DFT results

tetragonal NbNBr₂ [P4bm] by r2SCAN+rVV10 → average volume per atom 25.5 Å3/atom
gamma-LiFeO₂ [I4₁/amd] by r2SCAN meta-GGA → average volume per atom 8.9 Å3/atom
rhombohedral Zn₂InSbO₆ [R3] by r2SCAN meta-GGA → average volume per atom 11.3 Å3/atom
orthorhombic Mg₂In [Pnma] by r2SCAN meta-GGA → average volume per atom 22.5 Å3/atom
monoclinic Hg₂SbF₇ [C2/m] by r2SCAN+D4 → average volume per atom 17.7 Å3/atom
orthorhombic K₂P₃ [Fmmm] by r2SCAN+rVV10 → average volume per atom 27.9 Å3/atom
monoclinic SrRuH₈ [P2₁/m] by r2SCAN+rVV10 → average volume per atom 8.8 Å3/atom
tetragonal LiPd [I4₁/amd] by r2SCAN meta-GGA → average volume per atom 13.8 Å3/atom [lab value: LiPd (P-6m2): volume 13.85 Å³/atom (diffraction)]